{"compound": "TaNb2", "space_group": "Fd-3m", "method": "PBEsol", "compression modulus [GPa]": 194}
{"compound": "Na2ClF", "space_group": "P4/mmm", "method": "PBEsol", "remark": "doubtful: the cell and its end members may not have kept one structure", "ΔE_mix vs. Fm-3m NaCl and Fm-3m NaF [meV per atom]": 127.8}
{"compound": "B2 MgRh", "method": "PBEsol", "compression modulus [GPa]": 129}
{"compound": "hexagonal ZnS", "system": "(0001) in-plane biaxial strain of +1.5%", "method": "PBE", "energy difference ΔE with respect to the unstrained lattice [meV per atom]": 3.901, "average in-plane stress (tensile positive) [GPa]": 2.057}
{"compound": "zincblende ZnSe", "space_group": "F-43m", "lab value": "thermal conductivity 18 W/(m K) (polycrystal, CVD)", "method": "PBEsol", "lattice thermal conductivity (κxx + κyy + κzz)/3 at room temperature [W/m-K]": 19.48, "direction-averaged lattice contribution to the thermal conductivity at room temperature with every element isotopically pure [W/m-K]": 20.49}
{"compound": "layered α-LiAlO2", "system": "[0001]–[1-100] shear strain: +3.38%", "lab value": "unstrained LiAlO2 (phase not stated): Debye temperature 676 K (calorimetric, low-temperature heat capacity)", "method": "PBEsol", "polycrystalline longitudinal sound velocity [km/s]": 9.238, "transverse wave speed cT in a polycrystalline solid [km/s]": 5.611, "Debye characteristic temperature from elastic data [K]": 920.5}
{"compound": "rocksalt LiCl", "lab value": "shear modulus 19.23 GPa (rock salt, 295 K, Hill average of single-crystal constants, ultrasonic pulse), Young's modulus 47.97 GPa (NaCl structure, polycrystal, 298 K, Voigt-Reuss-Hill average of single-crystal constants, from single-crystal elastic constants), C11 49.27 GPa (B1, single crystal, 298 K, adiabatic), C12 23.1 GPa (single crystal, 300 K), C44 24.95 GPa (single crystal, 295 K)", "method": "PBEsol", "Voigt–Reuss–Hill shear modulus [GPa]": 23.74, "Young's modulus E in the Hill approximation [GPa]": 58.14, "elastic stiffness constant C11 [GPa]": 63.60, "elastic stiffness constant C12 [GPa]": 20.97, "elastic stiffness constant C44 [GPa]": 25.51}
{"compound": "cubic SrF2", "space_group": "Fm-3m", "system": "at 3 GPa", "lab value": "SrF2 (Fm-3m) at ambient pressure: volume 16.26 Å³/atom (diffraction)", "method": "PET-OMAD-S (machine-learned potential)", "mean atomic volume [Å^3/atom]": 15}